DFT results

AM05 gives BaAuSi2P3 (space group P21/m) an E_f of -0.50 eV/atom. HISS gives tetragonal ZnNi₂Sc₃ (space group P4/mmm) a bulk modulus B of 102 GPa. DFT (r2SCAN) predicts that tetragonal PbTiO3 (space group P4mm) (-2.4% uniaxial strain along [100]) has a cell volume per atom of 13.3 A^3/atom. In experiments on unstrained PbTiO3 (P4mm), the volume is 12.62 Å³/atom (298 K, diffraction). DFT (PBEsol) predicts that monoclinic Pb₃Ca₂BaS₆ (space group C2/m) has a longitudinal acoustic velocity (polycrystalline average) of 4.178 km/s, an aggregate shear-wave velocity V_S of 2.347 km/s and a Debye temperature derived from elastic moduli of 263.3 K. SevenNet-l3i5 (machine-learned potential) gives trigonal ZnLiRbTe₂ (space group P3m1) a cell volume per atom of 31.9 A^3/atom. PET-MAD-S 1.6 (machine-learned potential) gives rhombohedral ZnK₄Sb₂ (space group R3̄m) (remark: without LO-TO splitting) a maximum zone-center phonon frequency (no LO-TO splitting) of 294 cm⁻¹. rVV10 predicts that orthorhombic Cl (chlorine) (space group Cmce) (at p = 2 GPa) has a theoretical smallest valence-to-conduction band gap at the same k-point of 1.971 eV. HISS+SOC predicts that tetragonal GaZr₂ (space group I4/mcm) has a theoretical electronic band gap of 0.00 eV. As measured, it has a band gap of 0 eV (C16, a metal, no gap).